{"formula": "ordered Hf0.5Zr0.5SiS4", "sg": "P422", "xc": "PET-MAD-S 1.6 (machine-learned potential)", "remark": "without LO-TO splitting", "highest zone-center phonon frequency [cm⁻¹]": 494}
{"formula": "AlN", "sg": "P6_3/mmc", "xc": "DFT (PBE)", "remark": "without LO-TO splitting", "highest zone-center phonon frequency [cm⁻¹]": 775, "observed": "AlN (F-43m): highest zone-centre phonon 646 cm⁻¹ (film, infrared spectroscopic ellipsometry)"}